Computed values

Task: estimate the DFT-PBEsol result for InCuAg$_2$ (P3m1).
Answer: formation energy 0.10 eV/atom

Task: estimate the DFT-PBE result for Ge$_4$SnC$_3$ (P3m1) (+0.5% biaxial strain in the (0001) plane).
Answer: a 3.531 Å, cell parameter along the c axis 12.10 Å, crystallographic density D$_x$ 5.659 g cm⁻³, mean nearest-neighbour (NN) spacing 2.000 Å, minimum distance from Sn to its nearest neighbors 2.190 Å and maximum first-shell Sn–neighbour separation r$_{max}$ 2.190 Å

Task: estimate the HSEsol result for ordered Zr$_{0.5}$Ti$_{0.5}$O$_2$ (I-4m2) (+3% uniaxial strain along [001]).
Answer: calculated VBM–CBM gap 3.67 eV
When unstrained Zr0.5Ti0.5O2 (alloy, Pbcn) is measured, the band gap is 3.65 eV (diffuse reflectance at room temperature).

Q: What does DFT-r2SCAN give for Fe$_2$SrGeO$_6$ (P4/mmm) (at 2 GPa)?
A: The electronic density of states near the Fermi level (within about 0.2 eV) is 0.167 states/eV per atom, the spin polarization near E$_F$ is -16.23 % and the maximum site-projected spin moment is 2.977 μ_B.

Q: What does PET-MAD-S 1.6+D3(BJ) (machine-learned potential) give for Sc$_3$Y$_2$N$_5$ (C2/m)?
A: The atomic volume is 12.5 Å^3/atom.

Task: estimate the DFT-PBE result for an atomically thin sheet of AlPd$_4$RuI$_2$ (+2% biaxial strain in its plane).
Answer: mean nearest-neighbour (NN) spacing 2.724 Å, thickness d from the bottommost to the topmost atom 7.514 Å, minimum distance from Ru to its nearest neighbors 2.686 Å and maximum first-shell Ru–neighbour separation r$_{max}$ 2.860 Å

Task: estimate the DFT-PBEsol result for TaTiC (Imma) (+0.75% biaxial strain in the (001) plane) (remark: doubtful: the average over energy may be far from the value at the Fermi level itself, and can even change the other way).
Answer: electronic density of states near the Fermi level (within about 0.4 eV) 0.623 states/eV per atom

Q: What does GFN1-xTB (tight binding) give for ordered PbSe$_{0.5}$Te$_{0.5}$ (P4/mmm) (-0.75% uniaxial strain along [110])?
A: The strain energy is 1.527 meV per atom and the uniaxial stress (+ tensile, − compressive) is -2.340 GPa.

Q: What does DFT-PBEsol give for a sheet of HfVSe2Te2?
A: The net magnetic moment μ is 0.23 μ_B/atom.

Task: estimate the PBE+D3(BJ) result for HgCd$_2$MgTe$_4$ (Cm) (-1.2% uniaxial strain along [001]).
Answer: effective mass of electrons 0.07 m_e

Q: What does DFT-PBE give for ZrAl$_2$SrO$_6$ (P4/mmm)?
A: The effective mass of electrons is 0.61 m_e.

Q: What does DFT (LDA) give for FeTiLa$_2$O$_6$ (P4/mmm)?
A: The electronic density of states near the Fermi level (within about 0.2 eV) is 0.388 states/eV per atom and the spin polarization near E$_F$ is -55.64 %.

Q: What does DFT-r2SCAN give for Zn$_3$Cd$_2$MgO$_6$ (P3m1) (remark: doubtful: it includes the strain energy of another functional's geometry)?
A: The formation energy is -1.66 eV/atom.

Task: estimate the DFT-PBEsol result for CaSrHf2O6 (P4/mmm).
Answer: formation energy -3.31 eV/atom

Q: What does DFT-PBE give for HfSn3O8 (R-3m)?
A: The effective mass of electrons is 0.22 m_e.

Task: estimate the DFT-PBEsol result for Co$_3$Ti$_3$Ge$_2$Si (P-6) (at 12 GPa).
Answer: a 5.917 Å, cell parameter along the c axis 3.662 Å, crystallographic density D$_x$ 7.385 g cm⁻³, mean nearest-neighbour (NN) spacing 2.354 Å, minimum distance from Ge to its nearest neighbors 2.316 Å and maximum first-shell Ge–neighbour separation r$_{max}$ 2.578 Å

Task: estimate the optB88-vdW result for NiPdSi (P3m1) (remark: doubtful: it relaxed to a cell whose proportions differ from the given one's by over 8%).
Answer: electronic density of states near the Fermi level (within about 0.2 eV) 0.418 states/eV per atom

Q: What does DFT-r2SCAN give for InGa3N4 (P3m1)?
A: The isotropic shear modulus μ (Hill approximation) is 90.99 GPa, the E$_{VRH}$ is 232.9 GPa, the second-order elastic constant C$_{11}$ is 303.8 GPa, the second-order elastic constant C$_{12}$ is 117.1 GPa and the second-order elastic constant C$_{13}$ is 95.90 GPa.

Task: estimate the PW91 result for Ti$_2$YCsO$_6$ (P4/mmm) (remark: doubtful).
Answer: calculated VBM–CBM gap 1.51 eV

Task: estimate the DFT-PBEsol result for tungsten monocarbide (Cmcm).
Answer: a 3.024 Å, b lattice parameter 9.788 Å, cell parameter along the c axis 2.967 Å, crystallographic density D$_x$ 14.81 g cm⁻³, mean nearest-neighbour (NN) spacing 2.124 Å and minimum distance from C to its nearest neighbors 2.124 Å
When WC (α, hexagonal, P-6m2) is measured, the density is 15.7 g/cm³ (293 K).

Task: estimate the PBE+U result for Gd$_4$EuBa$_2$O$_9$ (R3).
Answer: net magnetic moment μ 2.19 μ_B/atom

Q: What does DFT-PBEsol give for ordered Sc$_{0.5}$Ga$_{0.5}$N (P4/mmm)?
A: The formation energy is -1.05 eV/atom.

Q: What does DFT-PBE give for cubic BaTiO3 (Pm-3m) (-1% uniaxial strain along [111])?
A: The hole effective mass m$_h$* harmonically averaged over directions is 1.140 m_e, the strain energy is 1.289 meV per atom and the uniaxial stress (+ tensile, − compressive) is -2.953 GPa.

Task: estimate the revTPSS result for Ni$_5$IrFe$_2$ (I4/mmm).
Answer: net magnetic moment μ 1.24 μ_B/atom